{"compound": "monoclinic Sc₃CNHCl", "space_group": "P2/m", "method": "r²SCAN+rVV10", "theoretical band gap [eV]": 0.00}
{"compound": "BaSrSn", "space_group": "Pnma", "method": "HSE06", "theoretical E_g^dir [eV]": 0.46}
{"compound": "MgP2", "space_group": "Pna21", "method": "r2SCAN", "net magnetization [μB/atom]": 0.00}
{"compound": "hexagonal TiCuSn", "space_group": "P6₃mc", "method": "r2SCAN", "shear modulus [GPa]": 56, "Young's modulus of elasticity [GPa]": 144}
{"compound": "orthorhombic KNaPdF₄", "space_group": "Pmmm", "method": "r²SCAN+rVV10", "E_form [eV atom⁻¹]": -2.34}
{"compound": "triclinic Ca₃BeTiN₄", "space_group": "P1̄", "method": "r2SCAN", "calculated density [g/cc]": 2.98, "atomisation energy per atom [eV atom⁻¹]": 5.07}
{"compound": "orthorhombic Co₂Si (dicobalt silicide)", "space_group": "Pnma", "method": "PBEsol", "calculated density [g/cc]": 7.88, "density of states at the Fermi energy [per eV per atom]": 0.84, "experimental value": "density 7.28 g/cm³ (273 K)"}
{"compound": "NaAgCu2O4", "space_group": "C2/m", "method": "HSE06", "theoretical E_g^dir [eV]": 1.45}
{"compound": "Rb2KBF6", "space_group": "Fm-3m", "method": "r2SCAN", "calculated density [g/cc]": 3.84, "ΔE vs. competing phases [meV per atom]": 291, "atomisation energy per atom [eV atom⁻¹]": 4.18}
{"compound": "hexagonal TiOsSi", "space_group": "P6̄2m", "method": "PBE", "calculated density [g/cc]": 10.42, "atomisation energy per atom [eV atom⁻¹]": 6.80, "density of states at the Fermi energy [per eV per atom]": 0.66}
{"compound": "tetragonal Tl₂InNbTe₄", "space_group": "I4̄2m", "method": "r²SCAN+rVV10", "calculated density [g/cc]": 6.72, "ΔE vs. competing phases [meV per atom]": 141, "atomisation energy per atom [eV atom⁻¹]": 3.35}
{"compound": "Ag2Ba9As2S7", "space_group": "R3m", "method": "PBE", "theoretical band gap [eV]": 0.12}
{"compound": "hexagonal TlScS₂", "space_group": "P6₃/mmc", "method": "PBE", "average volume per atom [Å^3/atom]": 23.5}
{"compound": "epsilon-iron monosilicide", "method": "r²SCAN+rVV10", "calculated density [g/cc]": 6.45, "ΔE vs. competing phases [meV per atom]": -26, "atomisation energy per atom [eV atom⁻¹]": 5.17, "density of states at the Fermi energy [per eV per atom]": 0.57, "experimental value": "density 6.1 g/cm³ (cubic, 298 K)"}
{"compound": "tetragonal ordered Rb₀.₂Li₀.₈F", "space_group": "I4₁/amd", "system": "compare: mixture", "method": "LDA", "DFT-LDA bandgap E_g [eV]": 7.66}
{"compound": "Hf5CoIn2", "space_group": "I4/mcm", "method": "r2SCAN", "E_form [eV atom⁻¹]": -0.22}
{"compound": "tetragonal KBiF₄", "space_group": "I4₁/amd", "method": "r2SCAN", "E_form [eV atom⁻¹]": -2.77}
{"compound": "rhombohedral NiSiO₃ (nickel metasilicate)", "space_group": "R3̄", "method": "r²SCAN+U", "E_form [eV atom⁻¹]": -2.28}
{"compound": "kesterite copper cadmium germanium sulfide", "method": "r2SCAN", "average volume per atom [Å^3/atom]": 19.9, "experimental value": "Cu2CdGeS4 (Pmn21): volume 19.85 Å³/atom (diffraction)"}
{"compound": "sanguite (potassium trichloridocuprate(II))", "method": "r²SCAN+rVV10", "calculated density [g/cc]": 3.00, "ΔE vs. competing phases [meV per atom]": -19, "atomisation energy per atom [eV atom⁻¹]": 3.22, "experimental value": "density 2.86 g/cm³ (monoclinic)"}
{"compound": "tetragonal NpPd₂Si₂", "space_group": "I4/mmm", "method": "r2SCAN", "calculated density [g/cc]": 9.66, "ΔE vs. competing phases [meV per atom]": -67, "atomisation energy per atom [eV atom⁻¹]": 5.22, "density of states at the Fermi energy [per eV per atom]": 0.56}
{"compound": "cubic RhPt₃Zn₄", "space_group": "Im3̄m", "method": "PBE", "bulk elastic modulus [GPa]": 177}
{"compound": "tetragonal AlMoO₄", "space_group": "P4̄2₁m", "method": "r²SCAN+U", "shear modulus [GPa]": 132.3, "Young's modulus of elasticity [GPa]": 335}
{"compound": "orthorhombic Cs₂HfTe₃", "space_group": "Cmcm", "method": "r2SCAN", "net magnetization [μB/atom]": 0.00}
{"compound": "MnFePt2", "space_group": "P4/mmm", "method": "r2SCAN", "calculated density [g/cc]": 14.55, "ΔE vs. competing phases [meV per atom]": 15, "atomisation energy per atom [eV atom⁻¹]": 5.35, "density of states at the Fermi energy [per eV per atom]": 0.37}
{"compound": "CdSi4P4Te", "space_group": "P21/m", "method": "r²SCAN+rVV10", "net magnetization [μB/atom]": 0.00}
{"compound": "rhombohedral NdTiN₂", "space_group": "R3̄m", "method": "PBE", "calculated density [g/cc]": 7.14, "ΔE vs. competing phases [meV per atom]": 174, "density of states at the Fermi energy [per eV per atom]": 0.31}
{"compound": "orthorhombic CeNi₂Al₅", "space_group": "Immm", "method": "r2SCAN", "net magnetization [μB/atom]": 0.00}
{"compound": "Ni2CoGaSe4", "space_group": "P1", "method": "r2SCAN", "calculated density [g/cc]": 5.61, "ΔE vs. competing phases [meV per atom]": 60, "atomisation energy per atom [eV atom⁻¹]": 3.76, "density of states at the Fermi energy [per eV per atom]": 0.22}
{"compound": "orthorhombic RbNaMn₂O₄", "space_group": "Pmn2₁", "method": "r²SCAN+U+rVV10", "E_form [eV atom⁻¹]": -1.94}
{"compound": "tetragonal HfCrGe", "space_group": "I4/mmm", "method": "r2SCAN", "calculated density [g/cc]": 9.98, "ΔE vs. competing phases [meV per atom]": -62, "atomisation energy per atom [eV atom⁻¹]": 5.10, "density of states at the Fermi energy [per eV per atom]": 0.39}
{"compound": "Sr4Fe2O7", "space_group": "C2/m", "method": "r²SCAN+U", "average volume per atom [Å^3/atom]": 14.3}